When Co5FeScP4 (space group Amm2) is calculated with r2SCAN meta-GGA, the density is 6.95 g/cm³, the cohesive energy is 4.86 eV/atom and the states at Fermi level is 0.33 per eV per atom.
We ran HSE06 hybrid DFT on Lu2AuS2F3 (space group R-3m) and found that its energy of formation is -2.75 eV/atom.
We ran r2SCAN+rVV10 on InCl (space group P4/nmm) and found that its net moment is 0.00 μB/atom.
When TmMg3TlPb3 (space group P63/mmc) is calculated with r2SCAN meta-GGA, the volume is 26.1 Å³/atom.
We ran r2SCAN+rVV10 on Ba3O2Cl2 (space group Pnma) and found that its volume is 30.1 Å³/atom.
We ran r2SCAN meta-GGA on ZnSnN2 (space group Pmc21) and found that its density is 6.54 g/cm³ and its energy above competing phases is -68 meV/atom.
When TiSCl (space group Pmmn) is calculated with HSE06+D3, the net moment is 0.00 μB/atom.
We ran r2SCAN+rVV10 on Zn3Rb2S4 (space group Ibam) and found that its energy of formation is -1.16 eV/atom.
We ran r2SCAN meta-GGA on GaPtMn (space group F-43m) and found that its density is 10.01 g/cm³, its energy above competing phases is 107 meV/atom, its cohesive energy is 4.47 eV/atom and its states at Fermi level is 0.43 per eV per atom.
When Rb3Ca2F7 (space group I4/mmm) is calculated with HSE06 hybrid DFT, the calculated band gap is 8.21 eV.
When Al4Ba3Ge2 (space group P-62m) is calculated with r2SCAN meta-GGA, the volume is 29.6 Å³/atom.
We ran r2SCAN+rVV10 on Ga2TiCs2As4 (space group P4_2/mcm) and found that its net moment is 0.00 μB/atom.
When TaCsSe6 (space group C2) is calculated with r2SCAN+rVV10, the volume is 30.9 Å³/atom.
When Ar2K2PtS2 (space group Cmmm) is calculated with r2SCAN meta-GGA, the density is 3.36 g/cm³, the energy above competing phases is 210 meV/atom and the cohesive energy is 2.50 eV/atom.
We ran r2SCAN+U on NdMnReO6 (space group P312) (remark: 4f levels left out) and found that its calculated band gap is 0.35 eV.
We ran r2SCAN meta-GGA on NiTh (space group Pnma) and found that its volume is 21.3 Å³/atom.
We ran r2SCAN+U on NaFeF4 (space group I41/a) and found that its largest atomic moment is 3.94 μB, its magnetisation is 0.00 T and its lead of parallel spins over the best other order is -10.3 meV per magnetic atom.
When Cs2AgGaF6 (space group Fm-3m) is calculated with r2SCAN meta-GGA, the density is 5.44 g/cm³ and the cohesive energy is 3.93 eV/atom.
When Zr2SrBaO6 (space group Imm2) is calculated with r2SCAN meta-GGA, the volume is 14.4 Å³/atom.
We ran r2SCAN+rVV10 on VRbN2 (space group P4/nmm) and found that its density is 4.45 g/cm³, its energy above competing phases is 85 meV/atom, its cohesive energy is 4.74 eV/atom and its states at Fermi level is 0.05 per eV per atom.
When ZnAgTb (space group Pnma) is calculated with DFT (PBE), the bulk modulus is 69 GPa.
We ran r2SCAN+U on FeLi2RbF6 (space group R-3) and found that its volume is 14.8 Å³/atom.
When Mo2FeMgO8 (space group P1) is calculated with r2SCAN+U, the energy of formation is -2.09 eV/atom.
When gallium(III) iodide (GaI3) (space group P2_1/c) is calculated with r2SCAN+D4, the density is 4.48 g/cm³ and the energy above competing phases is -119 meV/atom. As measured, it has a density of 4.5 g/cm³ (monoclinic, 298 K).
When Li2ZnB2O5 (space group Cmc2_1) is calculated with HISS, the calculated band gap by HISS is 6.08 eV and the calculated excess of the least direct gap over the band gap by HISS is 0.18 eV.
When BiInSe2S (space group Pnma) is calculated with r2SCAN+rVV10, the energy of formation is -0.57 eV/atom.
We ran r2SCAN meta-GGA on CsCd2PCl2 (space group P-4m2) and found that its energy of formation is -1.15 eV/atom.
When SnMo2Ti (space group P4_2/mmc) is calculated with r2SCAN meta-GGA, the volume is 16.7 Å³/atom.
We ran r2SCAN meta-GGA on LiUB2O6 (space group R-3) and found that its density is 5.59 g/cm³, its energy above competing phases is 64 meV/atom and its cohesive energy is 6.50 eV/atom.
We ran r2SCAN+U on CrWCl6 (space group R-3) and found that its largest atomic moment is 2.91 μB, its magnetisation is 0.40 T and its lead of parallel spins over the best other order is 16 meV per magnetic atom.
We ran r2SCANh on LuSBr (space group R-3m) and found that its calculated band gap is 3.85 eV.
When dilithium metasilicate (Li2SiO3) (space group C2/m) is calculated with a learned potential, on a structure that the potential relaxed and DFT didn't, the volume by a learned potential, on a structure that it relaxed and DFT didn't is 7.38 Å³ per atom, the formation energy by a learned potential, on a structure that it relaxed and DFT didn't is -2.807 eV per atom and the energy above rivals by a learned potential, on a structure that it relaxed and DFT didn't is 71 meV per atom. In experiments on Li2SiO3 (Cmc21), the volume is 9.84 Å³/atom (diffraction). In experiments on Li2SiO3 (amorphous), the formation enthalpy is -376.7 kcal/mol, or -2.723 eV/atom (298 K, glass).